rVV10 run on orthorhombic germanium monosulfide in Pnma, #62 (remark: doubtful) finished: hole mass (harmonic mean over directions) = 0.507 m_e; vs expt.: hole mass 1.59 m_e (orthorhombic layered, along b, 77 K, ARPES)
rev-vdW-DF2 run on ordered W0.5Mo0.5Se0.75Te1.25 in P3m1, #156, -0.8% biaxial strain in the (0001) plane finished: hole mass (harmonic mean over directions) = 0.742 m_e, energy relative to the unstrained cell = 1.759 meV/atom, mean in-plane stress, positive in tension = -1.445 GPa
LAK run on ordered Cd0.875Zn0.125Se in P3m1, #156 finished: hole mass (harmonic mean over directions) = 0.349 m_e
GFN1-xTB (tight binding) run on Pt4SeS7, sheet (remark: doubtful) finished: hole mass (harmonic mean over directions) = 1.781 m_e
PBE+D3(BJ) run on ordered Mg0.5Cd0.5Se0.75Te0.25 in P3m1, #156 finished: hole mass (harmonic mean over directions) = 0.386 m_e
DFT-PBE run on ordered Hf0.5Zr0.5O2 in C2/m, #12, +1% biaxial strain in the (010) plane, other dimensions held finished: hole mass (harmonic mean over directions) = 0.720 m_e, energy relative to the unstrained cell = 3.534 meV/atom, mean in-plane stress, positive in tension = 5.329 GPa
DFT (LDA) run on ordered Ca0.25Ba0.75O2 in R-3, #148 finished: hole mass (harmonic mean over directions) = 1.260 m_e
DFT-PBE run on Y2TaAsO8 in Cm, #8 (remark: doubtful) finished: hole mass (harmonic mean over directions) = 3.197 m_e